Calculated properties

Pt3Pd (I4/mmm), +3% biaxial strain in the (001) plane, other dimensions held / rMS-RPBEl / computed bandgap energy: 0.00 eV
CsRb₂Au₃Br₆ (C2/m, monoclinic) / B1WC / computed bandgap energy: 4.51 eV
WCuNi2 (I-4m2), on the lattice of WPtNi2 / r2SCAN meta-GGA / computed bandgap energy: 0.00 eV
Mg₃RhAl₃Si₂ (P6̄2m, hexagonal) / HSE06 hybrid DFT / computed bandgap energy: 0.00 eV
ordered Mg₀.₄Cd₀.₆Te (I4̄m2, tetragonal) / HSE06 hybrid DFT / computed bandgap energy: 2.14 eV; vs observed: Mg0.4Cd0.6Te (alloy, F-43m): band gap = 2.35 eV (film, 5 K)
Sc₂InS (R3m, rhombohedral) / r2SCAN meta-GGA / computed bandgap energy: 0.00 eV
Rb₂LuScS₄ (P2/m, monoclinic) / DD-RSH-CAM+SOC / computed bandgap energy: 3.67 eV
Cd₂HgSe₃ (Cc, monoclinic), ε_biax = +0.75% in the (001) plane / HSEsol / computed bandgap energy: 0.81 eV
YRhAuAg (Pmmm, orthorhombic) / DFT (PBEsol) / computed bandgap energy: 0.00 eV
MgCdHg2Se4 (P3m1) / r2SCAN+SOC / computed bandgap energy: 0.22 eV
Sc2TiO (Cmmm), on the lattice of Sc2ZrO / r2SCAN meta-GGA / computed bandgap energy: 0.00 eV
MgBeGe₂As₄ (I4̄, tetragonal) / HSE06 hybrid DFT / computed bandgap energy: 1.27 eV
Ba2NiPt2 (P-3m1) / HSE06 hybrid DFT / computed bandgap energy: 0.00 eV
Cu2AlBSe4 (I-4) / HSE12s / computed bandgap energy: 2.79 eV
ZrPd₃ (Pm3̄m, cubic), same cell size and shape as TiPd₃ / HSE06 hybrid DFT / computed bandgap energy: 0.00 eV
Ba₂Sb (Fm3̄m, cubic), same cell size and shape as Ba₂As / HSE06 hybrid DFT / computed bandgap energy: 0.00 eV
ZrPt2SSe5 (P3m1), +2.25% uniaxial strain along [0001] / r2SCAN+D3(BJ) (remark: doubtful: the gap is so narrow that the bands may be crossed or inverted) / computed bandgap energy: 0.03 eV
La₄Au₂Zn₅Ag (Fmm2, orthorhombic) / DFT (PBEsol) / computed bandgap energy: 0.00 eV
Pb₃SeTe₂ (P3̄m1, trigonal) / HSE06 hybrid DFT / computed bandgap energy: 1.05 eV
CuIn2AsSe2 (I-4m2) / SOGGA / computed bandgap energy: 0.00 eV
AuZrPO₅ (C2/c, monoclinic) / r2SCAN meta-GGA / computed bandgap energy: 2.77 eV
Sr₂AgCuS₄ (C2/m, monoclinic) / HSE06 hybrid DFT / computed bandgap energy: 0.88 eV
Mg₃TaN₃ (Cmcm, orthorhombic), (100) plane strained biaxially by +2%, remaining dimensions unchanged / DFT (PBEsol) (remark: doubtful: the gap is so narrow that the bands may be crossed or inverted) / computed bandgap energy: 0.07 eV
Cr₅Al (P4/mmm, tetragonal) / HSE06 hybrid DFT (remark: doubtful) / computed bandgap energy: 0.00 eV